Calculated properties

AlB2-type ZrB$_{2}$ (P6/mmm), under 10 GPa by PBEsol → elastic stiffness coefficient c$_{33}$ 510.8 GPa, elastic stiffness coefficient c$_{44}$ 296.8 GPa, Poisson's ratio from the Hill-averaged bulk and shear moduli 0.148, longitudinal sound speed in the polycrystalline material 10.01 km/s, v$_{t}$ (polycrystal) 6.431 km/s, Debye temperature from elastic constants 985.2 K [lab value: ZrB2 (P6/mmm) at ambient pressure: C44 = 247.5 GPa (single crystal, 300 K), Poisson's ratio = 0.11 (polycrystal), Debye temperature = 585 K; ZrB2 (hexagonal, P6/mmm) at ambient pressure: C33 = 436 GPa]
α-Ti (P6$_{3}$/mmc), under 6 GPa by MEAM (force field) → lowest optical phonon frequency at Γ (imaginary shown as negative) 176.6 cm⁻¹
wurtzite BeO (P63mc) by PBEsol (remark: without LO-TO splitting) → ω$_{max}$(Γ) 871 cm⁻¹ [lab value: highest zone-centre phonon = 1097 cm⁻¹ (bromellite, Raman)]
ordered AlP$_{0.25}$As$_{0.75}$ (I$\bar{4}$2m) by PBEsol → v$_{t}$ (polycrystal) 3.474 km/s, Debye temperature from elastic constants 409.1 K
Al$_{2}$BP$_{3}$ (I$\bar{4}$m2), under uniaxial strain of -1% in the [100] direction by optB86b-vdW → hole effective mass (harmonic mean over directions) 0.343 m₀
WGeC2 (P3m1) by r2SCAN → heat of formation 0.5 eV/atom
LiBaSb (P6$_{3}$/mmc) by PET-OMAD-S (machine-learned potential) → elastic stiffness coefficient c$_{44}$ 25.50 GPa, Poisson's ratio from the Hill-averaged bulk and shear moduli 0.197, longitudinal sound speed in the polycrystalline material 3.599 km/s, v$_{t}$ (polycrystal) 2.211 km/s, Debye temperature from elastic constants 231.9 K
SrCd2P2 (P-3m1), on the lattice of SrZn2P2 by HSEsol → theoretical E$_{gap}$ 1.5 eV